Simulation summary

As measured, unstrained Ag1 Li1 (Pm-3m) has a volume of 15.90 Å³/atom (diffraction). With GGA-PBE, we obtain for Ag1 Li1 (space group #156) (uniaxially strained by +2% along [11-20]) a volume of 17.6 Å³ per atom.
With MACE-MPA-0+D3(BJ) (machine-learned potential), we obtain for indium fluoride (space group #221) (-1% (110) biaxial strain) (remark: without LO-TO splitting) a highest zone-center phonon frequency of 554 cm⁻¹.
With PET-MAD-S 1.6 (machine-learned potential), we obtain for Al1 As2 Ga5 N4 (space group #156) a formation energy of -0.34 eV per atom.
Calculations on Gd1 Ru3 Si2 (space group #191) with GGA-PBEsol yield a density of states within about 0.2 eV of the Fermi level of 0.876 states/eV per atom, a spin polarisation near the Fermi level of 9.74 % and a largest spin moment on one atom of 6.811 μB.
Calculations on F1 Na1 Nb4 O5 (space group #123) (+1% (001) biaxial strain) with PET-OMAD-S (machine-learned potential) yield a volume of 13.0 Å³ per atom.
With GGA-PBEsol, we obtain for As2 Nb1 Sc1 (space group #187) (at 2.5 GPa) a volume of 18.2 Å³ per atom.
Calculations on Al1 As1 Ga2 P2 (space group #156) with MACE-MPA-0+D3(BJ) (machine-learned potential) yield an elastic constant C44 of 35.62 GPa, a Poisson's ratio (Hill average) of 0.299, a Vickers hardness (empirical estimate) of 6.188 GPa, a longitudinal speed of sound in a polycrystal of 5.979 km/s, a transverse speed of sound in a polycrystal of 3.204 km/s and an elastic Debye temperature of 385.9 K.
With AM05, we obtain for ordered Sn0.125Si0.875 (space group #215) (+0.5% (001) biaxial strain) (remark: doubtful: the gap is so narrow that the bands may be crossed or inverted) a theoretical band gap of 0.08 eV.
Measurements on ZnO (P63mc) find a volume of 11.90 Å³/atom (298 K, diffraction). Calculations on wurtzite zinc oxide with LAK yield a volume of 12.3 Å³ per atom.
Measurements on unstrained TiO2 (rutile, P42/mnm) find an electronic permittivity of 7.33 (low temperature) and a refractive index of 2.7 (visible). With GGA-PBE, we obtain for rutile titanium dioxide (space group #136) (-1.5% (001) biaxial strain) a lowest optical phonon at the zone centre (negative if imaginary) of -47.91 cm⁻¹, a mean electronic relative permittivity of 8.004 and a long-wavelength refractive index (mean over directions) of 2.829.
With PW91, we obtain for an ultrathin sheet of Ga1 H1 O2 (in the AuHO2 lattice) a lowest optical phonon at the zone centre (negative if imaginary) of 157.3 cm⁻¹.
Calculations on Ga1 Ge2 Sb1 Te5 (space group #156) with LDA yield a formation energy of -0.11 eV per atom.
With GGA-PBEsol, we obtain for BiCuCoSn (space group P3m1) a theoretical band gap of 0.00 eV.
Calculations on O8 Si3 Zr1 (space group #42) with PET-MAD-S 1.6+D3(BJ) (machine-learned potential) yield a volume of 20.3 Å³ per atom.
With GGA-PBEsol, we obtain for Co3 Ni1 Ti2 (space group #38) a formation energy of -0.31 eV per atom.
Calculations on Ga2AlNAs2 (space group Pm) with MACE-MPA-0 (machine-learned potential) yield a bulk modulus of 71 GPa.
With GGA-PBE, we obtain for Al1 Ga1 In2 Sb4 (space group #160) (uniaxially strained by -1.5% along [11-20]) a volume of 33.0 Å³ per atom.
With r²SCAN, we obtain for Co3 Fe1 (space group #123) a net magnetic moment of 2.06 μB per atom.
Calculations on Ba1 In6 Zr1 (space group #123) (uniaxially strained by -1% along [001]) with GGA-PBEsol yield a volume of 24.9 Å³ per atom.
Calculations on In1 N4 Sc2 Y1 (space group #1) with LDA yield a formation energy of -1.87 eV per atom.
Calculations on an ultrathin sheet of Ge1 S1 Se1 (in-plane uniaxial ε = +2.4%, ⊥ shortest lattice translation, other dimensions kept constant) with HSE06 yield a theoretical band gap of 0.69 eV.
With GGA-PBEsol, we obtain for Ga2 N7 Sc5 (space group #12) a volume of 10.7 Å³ per atom.
Calculations on ordered CdS0.6Se0.4 (space group #160) with vdW-DF2 yield a theoretical smallest direct gap of 0.317 eV.
With HSEsol, we obtain for Ga1 O8 P2 Sc1 (space group #81) ((001) plane strained biaxially by +2%, remaining dimensions unchanged) a theoretical smallest direct gap of 6.742 eV.
Calculations on Al1 Bi2 Fe1 O6 (space group #12) with GGA-PBEsol (remark: doubtful) yield a net magnetic moment of 0.25 μB per atom.
With PBE0, we obtain for Ge1 O4 Ti1 (space group #113) a theoretical band gap of 3.95 eV.
With PBE+D3(BJ), we obtain for ordered MoSe0.25Te1.75 (space group #6) (+1% strain along the [100] axis, no transverse cell relaxation) a density of states within about 0.4 eV of the Fermi level of 0.380 states/eV per atom, an energy relative to the unstrained cell of 0.921 meV/atom and a uniaxial stress, positive in tension of 1.438 GPa.
With r²SCAN, we obtain for Cl4 Cu2 Hg1 (space group #121) (remark: doubtful: the gap is so narrow that the bands may be inverted) a mean electron effective mass of 0.21 electron masses.
With r²SCAN, we obtain for rhombohedral scandium fluoride (space group #167) (in the InF3 lattice) a theoretical band gap of 7.23 eV.
Calculations on Al1 Zn1 (space group #65) with GGA-PBEsol yield a density of states within about 0.2 eV of the Fermi level of 0.367 states/eV per atom and a mean Fermi velocity of 13.44 10⁵ m/s.
With MACE-MPA-0 (machine-learned potential), we obtain for Cd1 Hg1 Se1 Te1 (space group #156) a shear modulus (Hill average) of 12.59 GPa, a Young's modulus (Hill average) of 33.75 GPa, an elastic constant C11 of 55.01 GPa, an elastic constant C12 of 31.90 GPa, an elastic constant C13 of 21.44 GPa and an elastic constant C33 of 58.50 GPa.
With MACE-MPA-0 (machine-learned potential), we obtain for In1 Ni2 Sn1 (space group #225) (remark: without LO-TO splitting) a highest zone-center phonon frequency of 146 cm⁻¹.